{"compound": "Au6SnBi", "space_group": "No. 25", "method": "AM05", "density of states N(E) averaged over approximately E_F ± 0.2 eV [states/eV per atom]": 0.324}
{"compound": "Sn2C13Si", "space_group": "No. 156", "method": "PBEsol", "average volume per atom [Å^3/atom]": 8.9}
{"compound": "CsNa2As", "space_group": "No. 59", "method": "HSE06", "lattice parameter a [Å]": 5.103, "cell length b [Å]": 7.116, "unit-cell edge length c [Å]": 7.491, "density ρ [g/cm³]": 3.099, "average nearest-neighbor distance ⟨d_NN⟩ [Å]": 3.206, "shortest interatomic distance involving Na [Å]": 2.992}
{"compound": "Ta3Zn", "space_group": "No. 223", "system": "same cell size and shape as Ta3Au", "method": "PBEsol", "calculated band gap [eV]": 0.00}
{"compound": "Cu4Ag2Al9", "space_group": "No. 12", "method": "PBEsol", "density of states N(E) averaged over approximately E_F ± 0.4 eV [states/eV per atom]": 0.325, "total-energy difference E − E(ordered C2) [meV atom⁻¹]": 3.128}
{"compound": "HgCr2O4", "space_group": "No. 141", "method": "HISS", "magnetic moment [μB per atom]": 0.00}
{"compound": "Bi2TeO6", "space_group": "No. 64", "method": "r²SCAN", "optical absorption threshold at 10 per micron [eV]": 3.375, "optical reflectance for 589 nm light [%]": 17.57, "n(589 nm)": 2.443, "imaginary part of the refractive index at 589 nm": 0.001, "n(193 nm)": 2.427}
{"compound": "W2VS3Se3", "space_group": "No. 8", "system": "-1.5% equibiaxial strain in (100)", "method": "PBEsol+DMFT", "max. long-lived d moment (PM state) [μ_B]": 0.341, "largest unscreened (instantaneous) d-shell local moment [μ_B]": 1.814, "effective mass enhancement": 1.230}
{"compound": "TiNiCo6", "space_group": "No. 139", "method": "PBEsol", "lattice parameter a [Å]": 4.959, "unit-cell edge length c [Å]": 7.016, "density ρ [g/cm³]": 8.858, "average nearest-neighbor distance ⟨d_NN⟩ [Å]": 2.479}
{"compound": "LiPtPd2", "space_group": "No. 123", "method": "r²SCAN", "K_0 [GPa]": 155}
{"compound": "In2SnGeSe4", "space_group": "No. 10", "method": "SOGGA", "average volume per atom [Å^3/atom]": 23.8}
{"compound": "Ti3Nb2V2N7", "space_group": "No. 160", "system": "under an applied pressure of 5 GPa", "method": "r²SCAN", "density of states N(E) averaged over approximately E_F ± 0.4 eV [states/eV per atom]": 0.560}
{"compound": "Nb6AlSn", "space_group": "No. 200", "method": "SCAN", "density of states N(E) averaged over approximately E_F ± 0.2 eV [states/eV per atom]": 1.325}
{"compound": "stibnite Sb2S3", "system": "-1.5% uniaxial strain parallel to [001]", "method": "sX-LDA", "calculated band gap [eV]": 1.47, "experiment": "unstrained Sb2S3 (Pnma): band gap = 1.7 eV (0 K)"}
{"compound": "LaIr2Sn2", "space_group": "I4/mmm", "method": "PBEsol", "average volume per atom [Å^3/atom]": 21.6}
{"compound": "SrZn2Sb2", "space_group": "P-3m1", "system": "+2.4% uniaxial strain along [1-100], other dimensions held", "method": "r²SCAN", "density of states N(E) averaged over approximately E_F ± 0.2 eV [states/eV per atom]": 0.031, "ΔE vs. the undeformed cell [meV atom⁻¹]": 4.064, "longitudinal stress in uniaxial tension (+) or compression (−) [GPa]": 2.151}
{"compound": "Sr2SnO4", "space_group": "P42/ncm", "system": "-1% uniaxial strain along [001]", "method": "rigid-ion Morse (force field)", "average volume per atom [Å^3/atom]": 15.0}
{"compound": "LaAgZn2", "space_group": "No. 225", "method": "PET-OMat-S (machine-learned potential)", "formation enthalpy [eV/atom]": -0.27}
{"compound": "C34H16", "space_group": "No. 14", "method": "r²SCAN+rVV10", "average volume per atom [Å^3/atom]": 8.9, "experiment": "volume = 9.23 Å³/atom (100 K, diffraction)"}
{"compound": "SrMgAg4Sn2", "space_group": "No. 166", "method": "OFR2", "density of states N(E) averaged over approximately E_F ± 0.2 eV [states/eV per atom]": 0.286}
{"compound": "ScNi2", "space_group": "Fd-3m", "method": "HSE06", "calculated band gap [eV]": 0.00}
{"compound": "monoclinic ZrO2", "space_group": "P21/c", "system": "+3% shear strain between [010] and [100]", "method": "G0W0+BSE", "E_b (lowest direct exciton) [eV]": 0.479, "lowest bright exciton energy [eV]": 4.879, "refractive index n at 589 nm with electron-hole interaction": 2.291, "experiment": "unstrained ZrO2 (monoclinic, P21/c): refractive index = 2.22 (single crystal)"}
{"compound": "Pd3Al", "space_group": "No. 221", "system": "same cell size and shape as Pd3Sn", "method": "optB88-vdW", "calculated band gap [eV]": 0.00}
{"compound": "C4H6N6Se3", "space_group": "No. 15", "method": "rVV10", "average volume per atom [Å^3/atom]": 12.5}